First-principles data

Calculations on ThTi<sub>2</sub>O<sub>6</sub> (C2/c, No. 15) with HSE06 hybrid DFT yield a magnetization M of 0.00 μ_B/atom.
Calculations on Ni<sub>5</sub>SnAs<sub>2</sub> (Immm, No. 71) with r2SCAN+rVV10 yield a ΔH<sub>f</sub> of -0.24 eV atom⁻¹.
Calculations on Li<sub>2</sub>CdGeTe<sub>4</sub> (I-42m, No. 121) with r2SCAN+rVV10 yield a volumetric mass density of 4.82 g/cc, a formation energy ΔE<sub>cp</sub> relative to the most competing phases of 15 meV per atom and an E<sub>coh</sub> of 2.91 eV atom⁻¹.
Calculations on RbCuBr<sub>2</sub> (Cmcm, No. 63) with r2SCAN+rVV10 yield a magnetization M of 0.00 μ_B/atom.
When Bi2O2(TeO3) (Aem2) is measured, the static permittivity is 70 (single crystal, along b, 295 K, AC dielectric measurement). Calculations on smirnite (Bi<sub>2</sub>O<sub>2</sub>(TeO<sub>3</sub>)) with r2SCANh yield a static relative permittivity of 28.7.
With AMSET, without screening, in r2SCAN with spin-orbit coupling, we obtain for Cu<sub>2</sub>CdSiSe<sub>2</sub>S<sub>2</sub> (C2, No. 5) (temperature: 600, carriers: holes, doping: 19) a hole mobility at 600 K (AMSET) of 7 cm²/Vs, a Seebeck coefficient calculated with AMSET at 600 K and a hole concentration of 10¹⁹ cm⁻³ of 542 μV/K and a maximum p-type power factor at 600 K from AMSET of 19.9 μW/(cm K²).
Calculations on ZrSnTe<sub>4</sub>(021) surface (Cmc2<sub>1</sub>, No. 36) with r2SCAN+rVV10 yield a surface formation energy of 0.27 J/m2.
Calculations on Cd2FeSbO6 (P21/c) with r2SCAN meta-GGA yield a volumetric mass density of 7.22 g/cc, a formation energy ΔE<sub>cp</sub> relative to the most competing phases of 18 meV per atom and an E<sub>coh</sub> of 4.15 eV atom⁻¹.